Calculated properties

ThNiC (P42/mmc); r2SCAN; density ρ: 10.05 g/cc; energy of cohesion: 6.46 eV/atom; DOS at EF: 0.679 per eV per atom
OsRu₂YB₂ (Cmmm, No. 65); r2SCAN; net magnetic moment μ: 0.00 μB per atom
Sc₂LiO₃ (I4₁/amd, No. 141); a learned potential, on slabs that it relaxed and DFT didn't; area-weighted surface energy of the Wulff shape (MLIP-relaxed slabs, no DFT relaxation): 1.35 J/m^2; relative area of the predominant {hkl} family on the equilibrium crystal shape (ECS), from MLIP-optimized slabs without DFT reoptimization: 31 %; equilibrium crystal shape (ECS) flatness (slabs relaxed by ML potential, not DFT): 1; elongation of the equilibrium crystal shape from slabs relaxed with a machine-learned potential rather than DFT: 1; equilibrium morphology sphericity (slabs optimised by ML potential, not by DFT): 0.88
tantalum monohydride (TaH) (P3₁21, No. 152); PBEsol; phonon-limited electrical resistivity at 300 K in the lowest-resistivity direction: 12.05 μΩ·cm; resistivity anisotropy ρ_max/ρ_min: 1.03; ρph(77 K) from Ziman's resistivity formula: 2.11 μΩ·cm; relative temperature coefficient of the electron-phonon resistivity, d(ln ρ)/dT, at 300 K: 0.37 % per K; Drude transport lifetime τtr at T = 300 K: 12.0 fs; ħω_p (PBEsol): 5.76 eV
ZrGa3SiTe (P4/nmm); r2SCAN; integrated solar absorptance A_sol of an optically flat surface: 28 %; −ε1/ε2 at 633 nm: 0.36; reflectivity at 633 nm: 69 %; luminous transmittance in daylight (10 nm film): 14 %; reflectance contrast between polarisations at 633 nm: 4 points
BaTeO3 (Ama2); G0W0@r²SCAN (with r²SCAN's spin-orbit coupling added); computed min. direct gap (G0W0, incl. SOC): 4.58 eV; computed offset of the smallest direct gap above the band gap in G0W0 with SOC: 0.03 eV
stannite Cu2ZnSiTe4 (I-42m); r2SCAN; mean atomic volume: 26.6 Å³ per atom
L21 InAu₂Th, temperature: 300; self-consistent phonons (a learned potential corrected by PBEsol, on DFT's structure as the potential relaxed it when warm); lowest static phonon frequency in the superlattice at 300 K (SCPH, PBEsol-corrected potential): 19 cm^-1; lowest static phonon frequency among modes that double the unit cell at 300 K from SCPH using a potential corrected to PBEsol: 19 cm^-1; static SCPH frequency of the lowest Γ-point optical mode at 300 K with a PBEsol-corrected potential: 73 cm^-1; σ^A (300 K, SCPH, PBEsol-corrected MLIP): 0.30; average atomic volume at 300 K calculated within SCPH on a PBEsol-corrected potential: 22.34 Å³ per atom; vibrational free energy at 300 K (SCPH, PBEsol-corrected ML potential): -82.6 meV/atom; vs measured: volume 22.09 Å³/atom (diffraction)